Crystal & Symmetry & Functional & Formation energy per atom [eV per atom] & observed \\
\hline
FeCsSiO$_4$ & F-43m, #216 & DFT-PBE & -2.07 & - \\
Na3OCl & Pm-3m & DFT-HSE06 & -1.50 & - \\
S$_2$Cl$_4$O$_3$ & P-3, #147 & r2SCAN+D4 & -0.64 & - \\
Al$_2$TlCsO$_4$ & Pmc2$_1$, #26 & DFT-r2SCAN & -2.55 & - \\
CrNbCl2F4 & C2/c & r2SCAN+U & -2.51 & - \\
BaCaTc2O6 & Pmc21, no. 26 & DFT-r2SCAN & -2.38 & - \\
Fe$_7$Ti & Im-3m, #229 & DFT-r2SCAN & -0.06 & - \\
LuNa$_3$Sb$_2$ & I-42d, #122 & DFT-r2SCAN & -0.75 & - \\
Mg4CdPbBi2 & R3m & DFT-r2SCAN & -0.19 & - \\
AlCoF5 & No. 71 & r2SCAN+U & -3.19 & - \\
Ba4NI4F & Pban & r2SCAN+rVV10 & -2.17 & - \\
LuOCl & C2/m, #12 & DFT-r2SCAN & -3.35 & LuOCl (R-3m): formation enthalpy = -976.9 kJ/mol (powder, average of published experimental values) \\
Sc2Co4BeSi & R-3m & DFT-PBE & -0.40 & - \\
MoLiF$_4$ & P-1, #2 & DFT-PBE & -2.50 & - \\
Be$_2$NaK$_3$F$_8$ & P-3m1, #164 & DFT-r2SCAN & -3.31 & - \\
FrBaCl3 & I4/mcm & r2SCAN+rVV10 & -2.65 & - \\
FeSi-type ReSi & - & DFT-r2SCAN & -0.29 & formation enthalpy = -42.6 kJ/mol (298 K) \\
ZrIrGa & Pnma & DFT-PBE & -0.81 & - \\
Y2Fe2ZnSi3 & Amm2 & DFT-r2SCAN & -0.61 & - \\
Nb$_5$Ti$_4$O$_9$ & Pmmm, #47 & DFT-r2SCAN & -2.45 & - \\
Li5Cr2As4 & I-4 & DFT-PBE & -0.41 & - \\
SnNi$_3$N & Pm-3m, #221 & DFT-r2SCAN & -0.01 & - \\
CoLa$_5$Ge$_3$ & P6$_3$/mcm, #193 & DFT-r2SCAN & -0.62 & - \\
BeSi(PO4)2 & C2 & DFT-r2SCAN & -2.64 & - \\